First-principles data

PET-OMat-S (machine-learned potential) run on In₄AlP₅ in R3m, rhombohedral finished: isotropic shear modulus μ (Hill approximation) = 33.36 GPa, VRH Young's modulus = 84.88 GPa
SevenNet-l3i5 (machine-learned potential) run on LaAl₂B in P6₂22, hexagonal finished: isotropic shear modulus μ (Hill approximation) = 17.58 GPa, VRH Young's modulus = 48.70 GPa, C11 = 133.8 GPa, C12 = 71.98 GPa, C13 = 52.62 GPa, C33 = 68.96 GPa
MACE-MPA-0 (machine-learned potential) run on NbGaP in P-62m finished: isotropic shear modulus μ (Hill approximation) = 24.99 GPa, VRH Young's modulus = 71.09 GPa, C11 = 224.6 GPa, C12 = 192.3 GPa, C13 = 98.69 GPa, C33 = 187.6 GPa
SevenNet-0 (machine-learned potential) run on Pd2SiGe in Pmc21 finished: isotropic shear modulus μ (Hill approximation) = 22.51 GPa, VRH Young's modulus = 63.63 GPa
PET-MAD-S 1.6 (machine-learned potential) run on AgBeN in P2₁/c, monoclinic finished: isotropic shear modulus μ (Hill approximation) = 37.58 GPa, VRH Young's modulus = 100.7 GPa, Poisson's ratio (Hill) = 0.339, polycrystalline P-wave velocity = 4.963 km s⁻¹, transverse sound velocity vt of the polycrystalline aggregate = 2.449 km s⁻¹, Debye temperature from elastic wave velocities = 362.0 K
SevenNet-0 (machine-learned potential) run on GaAl₃As₄ in Pmm2, orthorhombic finished: isotropic shear modulus μ (Hill approximation) = 32.36 GPa, VRH Young's modulus = 83.34 GPa, Poisson's ratio (Hill) = 0.288, Vickers hardness predicted by an empirical model = 4.886 GPa, polycrystalline P-wave velocity = 5.234 km s⁻¹, transverse sound velocity vt of the polycrystalline aggregate = 2.857 km s⁻¹
r²SCAN run on wurtzite SiGe finished: isotropic shear modulus μ (Hill approximation) = 62.31 GPa, VRH Young's modulus = 150.1 GPa, energy relative to the P6̄m2 phase = 3.97 meV per atom, Poisson's ratio (Hill) = 0.205, Vickers hardness predicted by an empirical model = 9.408 GPa
GGA-PBE run on GaAlP₂ in R3m, rhombohedral finished: isotropic shear modulus μ (Hill approximation) = 49.19 GPa, VRH Young's modulus = 122.5 GPa, C11 = 154.5 GPa, C12 = 47.57 GPa, C13 = 38.00 GPa
GFN1-xTB (tight binding) run on Sn₂Si₄CGe₅ in P1, triclinic finished: isotropic shear modulus μ (Hill approximation) = 32.38 GPa, VRH Young's modulus = 85.27 GPa, Poisson's ratio (Hill) = 0.317, Vickers hardness predicted by an empirical model = 4.889 GPa, polycrystalline P-wave velocity = 5.147 km s⁻¹, transverse sound velocity vt of the polycrystalline aggregate = 2.665 km s⁻¹
MACE-MPA-0+D3(BJ) (machine-learned potential) run on Ag₂HgSiTe₄ in I4̄2m, tetragonal finished: isotropic shear modulus μ (Hill approximation) = 10.29 GPa, VRH Young's modulus = 28.57 GPa, C11 = 51.35 GPa, C12 = 38.39 GPa, C13 = 38.55 GPa, C33 = 48.21 GPa
PET-OMAD-S (machine-learned potential) run on lithium oxide (Li₂O) in Pn3̄m, cubic (remark: doubtful: the cell is unstable against strain in DFT) finished: isotropic shear modulus μ (Hill approximation) = 13.17 GPa, VRH Young's modulus = 36.39 GPa, C11 = 55.64 GPa, C12 = 49.25 GPa, C44 = 30.27 GPa, Poisson's ratio (Hill) = 0.382; vs experiment: Li2O (Fm-3m): Young's modulus = 140 GPa (ceramic)
Stillinger-Weber (force field) run on Cd₂ZnSeTe₂ in P3m1, trigonal finished: isotropic shear modulus μ (Hill approximation) = 24.06 GPa, VRH Young's modulus = 62.27 GPa, C11 = 83.46 GPa, C12 = 33.93 GPa, C13 = 32.20 GPa, C33 = 90.53 GPa
SevenNet-l3i5 (machine-learned potential) run on Cd₂ZnSSe₂ in I4̄m2, tetragonal finished: isotropic shear modulus μ (Hill approximation) = 16.61 GPa, VRH Young's modulus = 44.92 GPa, C11 = 77.10 GPa, C12 = 28.95 GPa, C13 = 44.39 GPa, C33 = 66.76 GPa
PET-MAD-S 1.6 (machine-learned potential) run on ScInAlN₃ in P3m1, trigonal finished: isotropic shear modulus μ (Hill approximation) = 134.0 GPa, VRH Young's modulus = 333.8 GPa, C11 = 418.7 GPa, C12 = 140.4 GPa, C13 = 95.83 GPa, C33 = 462.9 GPa
PET-OMAD-S (machine-learned potential) run on In2AlNSb2 in I-4m2 finished: isotropic shear modulus μ (Hill approximation) = 23.32 GPa, VRH Young's modulus = 62.34 GPa, C11 = 94.57 GPa, C12 = 46.13 GPa, C13 = 52.09 GPa, C33 = 82.62 GPa
PET-OMAD-S (machine-learned potential) run on Ag₅CdGe₂ in Pmm2, orthorhombic finished: isotropic shear modulus μ (Hill approximation) = 16.08 GPa, VRH Young's modulus = 45.69 GPa
SevenNet-0+D3(BJ) (machine-learned potential) run on ScNbAs2 in P-6m2 finished: isotropic shear modulus μ (Hill approximation) = 31.70 GPa, VRH Young's modulus = 87.07 GPa, C11 = 132.8 GPa, C12 = 95.65 GPa, C13 = 107.5 GPa, C33 = 157.4 GPa
MACE-MPA-0 (machine-learned potential) run on TiNiCuLi in P4mm, tetragonal (remark: doubtful: it relaxed to a cell whose proportions differ from the given one's by over 8%) finished: isotropic shear modulus μ (Hill approximation) = 20.88 GPa, VRH Young's modulus = 54.95 GPa, C11 = 65.62 GPa, C12 = 35.84 GPa, C13 = 46.42 GPa, C33 = 58.95 GPa
MACE-MPA-0 (machine-learned potential) run on Si₂TeO₃ in C2, monoclinic finished: isotropic shear modulus μ (Hill approximation) = 26.18 GPa, VRH Young's modulus = 62.29 GPa, Poisson's ratio (Hill) = 0.190, polycrystalline P-wave velocity = 4.503 km s⁻¹, transverse sound velocity vt of the polycrystalline aggregate = 2.787 km s⁻¹, Debye temperature from elastic wave velocities = 342.7 K
PET-OMat-S (machine-learned potential) run on nickel cobalt sulfide (NiCo₂S₄) in C2/m, monoclinic finished: isotropic shear modulus μ (Hill approximation) = 46.92 GPa, VRH Young's modulus = 123.0 GPa, Poisson's ratio (Hill) = 0.310, polycrystalline P-wave velocity = 5.769 km s⁻¹, transverse sound velocity vt of the polycrystalline aggregate = 3.025 km s⁻¹, Debye temperature from elastic wave velocities = 416.9 K
GFN1-xTB (tight binding) run on Ga2PAs in P3m1 finished: isotropic shear modulus μ (Hill approximation) = 34.14 GPa, VRH Young's modulus = 86.78 GPa, C11 = 113.1 GPa, C12 = 44.75 GPa, C13 = 29.98 GPa, C33 = 132.9 GPa
SevenNet-l3i5 (machine-learned potential) run on GaAl5PAs5 in P3m1 finished: isotropic shear modulus μ (Hill approximation) = 21.45 GPa, VRH Young's modulus = 59.10 GPa, C11 = 96.90 GPa, C12 = 58.69 GPa, C13 = 72.74 GPa, C33 = 149.2 GPa
LDA run on InAlSb2 in R3m, on the lattice of GaAlSb2 finished: isotropic shear modulus μ (Hill approximation) = 26.43 GPa, VRH Young's modulus = 71.19 GPa, C11 = 118.4 GPa, C12 = 59.43 GPa, C13 = 53.82 GPa
SevenNet-l3i5 (machine-learned potential) run on Zn3TeO6 in R3 finished: isotropic shear modulus μ (Hill approximation) = 35.41 GPa, VRH Young's modulus = 97.98 GPa, C11 = 237.2 GPa, C12 = 137.3 GPa, C13 = 83.54 GPa, C33 = 199.5 GPa
LDA run on silicon-III (remark: doubtful) finished: isotropic shear modulus μ (Hill approximation) = 66.72 GPa, VRH Young's modulus = 161.2 GPa, Poisson's ratio (Hill) = 0.208, Vickers hardness predicted by an empirical model = 10.07 GPa, polycrystalline P-wave velocity = 8.356 km s⁻¹, transverse sound velocity vt of the polycrystalline aggregate = 5.073 km s⁻¹; vs experiment: Si (Fd-3m): shear modulus = 68.1 GPa (treated as isotropic solid), Young's modulus = 165 GPa (bulk), Vickers hardness = 11.7 GPa (175 g load), longitudinal speed of sound = 8.43 km/s (approximate), transverse speed of sound = 5.35 km/s (298 K, isotropic average from elastic moduli); Si (cubic, Fd-3m): Poisson's ratio = 0.28
MACE-MPA-0 (machine-learned potential) run on Sn₄SiGe₃N₈ in P1, triclinic finished: isotropic shear modulus μ (Hill approximation) = 20.93 GPa, VRH Young's modulus = 53.09 GPa, Poisson's ratio (Hill) = 0.268, polycrystalline P-wave velocity = 3.553 km s⁻¹, transverse sound velocity vt of the polycrystalline aggregate = 2.000 km s⁻¹, Debye temperature from elastic wave velocities = 260.1 K
PET-OMAD-S (machine-learned potential) run on InAlS₃ in P6₃/mmc, hexagonal finished: isotropic shear modulus μ (Hill approximation) = 30.24 GPa, VRH Young's modulus = 80.83 GPa, C11 = 115.4 GPa, C12 = 82.98 GPa, C13 = 48.26 GPa, C33 = 151.8 GPa
SevenNet-0 (machine-learned potential) run on Sc₃GaN₄ in P4/mmm, tetragonal finished: isotropic shear modulus μ (Hill approximation) = 124.8 GPa, VRH Young's modulus = 316.1 GPa, C11 = 406.0 GPa, C12 = 143.5 GPa, C13 = 142.0 GPa, C33 = 366.1 GPa
PET-MAD-S 1.6 (machine-learned potential) run on NaScW2O8 in I-4 finished: isotropic shear modulus μ (Hill approximation) = 29.45 GPa, VRH Young's modulus = 80.31 GPa, C11 = 179.4 GPa, C12 = 73.95 GPa, C13 = 60.16 GPa, C33 = 144.6 GPa
GGA-PBEsol run on cuprite (cuprous oxide) finished: isotropic shear modulus μ (Hill approximation) = 5.67 GPa, VRH Young's modulus = 16.76 GPa, C11 = 139.9 GPa, C12 = 125.0 GPa, C44 = 4.71 GPa; vs experiment: shear modulus = 10.3 GPa (Cu2O type, 293 K, Hill average from single-crystal elastic constants, ultrasonic pulse), Young's modulus = 30.12 GPa, C11 = 126.1 GPa (cuprite, 293 K), C12 = 105 GPa (cuprite, simple cubic, quoted earlier experiment), C44 = 10.9 GPa (4 K, ultrasonic pulse echo)
SevenNet-0 (machine-learned potential) run on WTa₃Si₂Ge₂ in Pm, monoclinic (remark: doubtful: it relaxed to a cell whose proportions differ from the given one's by over 8%) finished: isotropic shear modulus μ (Hill approximation) = 46.74 GPa, VRH Young's modulus = 128.9 GPa, Poisson's ratio (Hill) = 0.379, polycrystalline P-wave velocity = 4.543 km s⁻¹, transverse sound velocity vt of the polycrystalline aggregate = 2.005 km s⁻¹, Debye temperature from elastic wave velocities = 264.3 K
PET-OMat-S (machine-learned potential) run on TiSiC₂ in P6₃mc, hexagonal finished: isotropic shear modulus μ (Hill approximation) = 75.41 GPa, VRH Young's modulus = 197.6 GPa, C11 = 317.9 GPa, C12 = 108.9 GPa, C13 = 90.64 GPa, C33 = 343.9 GPa